[DFT-r2SCAN] HfSbH (space group P-6m2), (11-20) surface: surface energy σ = 1.2 J m-2
[HSE06+D3] PbBi2S4 (space group R-3m): mean atomic volume = 25 Å^3/atom; vs experimental value: PbBi2S4 (Pnma): volume 25.19 Å³/atom (diffraction)
[DFT-r2SCAN] α-GaO(OH) (space group Pnma): shear modulus μ = 83 GPa, Young's modulus E = 207 GPa
[DFT-r2SCAN] NaTbO2 (space group I41/amd), (001) surface: surface energy σ = 0.9 J m-2
[DFT-r2SCAN] Hf2Al4C5 (space group R-3m), Ga interstitial (Ga_i): Δμ_tot of the cell upon incorporation of a single Ga atom = 0.00 Bohr magnetons
[an optimally tuned hybrid with spin-orbit coupling] Ca2PbO4 (calcium orthoplumbate) (space group Pbam): calculated band gap = 3.2 eV; vs experimental value: optical gap 2.94 eV (from a Tauc plot, at an unstated temperature, by diffuse reflectance, on a powder)
[RPBE] (121) Hf3Cu4Si4 surface (space group Immm) (remark: on (121), next to Hf and Si): E_a(H2(g) dissociative adsorption, RPBE) = 0.21 eV, activation barrier E_a for H2(ads) dissociation calculated with the RPBE functional = 0.46 eV, RPBE transition-state energy for H2 dissociation = 0.21 eV
[DFT-r2SCAN] (0001) GdAl2Si2 surface (space group P-3m1): surface energy σ = 0.9 J m-2
[r2SCAN+rVV10] Bi4B6O15 (space group C2/c), (001) surface: surface energy σ = 0.6 J m-2
[DFT-HSE06] Cu2InSe2S (space group Cc): calculated band gap = 0.0 eV
[DFT-r2SCAN] Ni6SiS2 (space group I-4m2), neutral S vacancy (V_S): net moment change per monovacancy (ΔM_vac) = 1.85 Bohr magnetons
[DFT-r2SCAN] RbAlTi3O8 (space group Cm): magnetic moment per atom = 0.0 Bohr magnetons per atom
[DFT-HSE06] ThSiO4 (space group I41/amd): ε_s = 12
[DFT-r2SCAN] Y2Mn2Co15 (space group R-3m), (0001) surface: surface energy σ = 2.2 J m-2
[DFT-HSE06] MgZn4Se5 (space group P3m1): calculated smallest direct band-gap energy E_g,dir = 2.52 eV, calculated SOC-corrected band gap = 2.38 eV
[DFT-HSE06] Zn2Sn2Sb3As (space group C2): calculated smallest direct band-gap energy E_g,dir = 0.46 eV, calculated SOC-corrected band gap = 0.27 eV
[DFT-r2SCAN] TiAl2 (space group Cmmm), (131) surface: energy of adsorption of CO (r²SCAN meta-GGA) = -2.077 eV
[r2SCAN+rVV10] LaSbO4 (lanthanum orthoantimonate) (space group P21/c): formation energy per atom = -2.5 eV/atom
[r2SCAN+rVV10] ScNiSi (space group Pnma): formation energy per atom = -0.9 eV/atom
[the study of a defect in HSE06 (with r2SCAN+rVV10's lattice and size correction)] V2O5 (vanadia) (space group C2/m), Ti at the vanadium position (Ti_V): E_C − E_D (HSE06) = 1.60 eV, defect acceptor charge transition level (CTL) relative to E_V from the HSE06 hybrid functional = 1.69 eV, deepest defect level from the nearest band edge (HSE06) = 1.60 eV
[DFT-HSE06] ScInO3 (space group R-3): mean atomic volume = 12 Å^3/atom
[DFT-r2SCAN] (100) Nb4Fe2N surface (space group Fd-3m): surface energy σ = 3.0 J m-2
[r2SCAN+U with independent particles and r2SCAN+U's gap, at 589 nm] Ba8Cr7SbF40 (space group P1), gap: own, wavelength: 589, thickness: 500: refractive index n at 589 nm (below the direct band gap) = 1.66, Δn at 589 nm (for hν < direct E_g) = 0.025
[r2SCAN+U] SnW7Si16O48 (space group C2) (remark: the magnetic order is undecided): maximum local moment m_max = 0.92 Bohr magnetons, magnetisation μ_0M = 0.18 T, energy advantage of parallel spin alignment over the best alternative arrangement = 0.0 meV per magnetic atom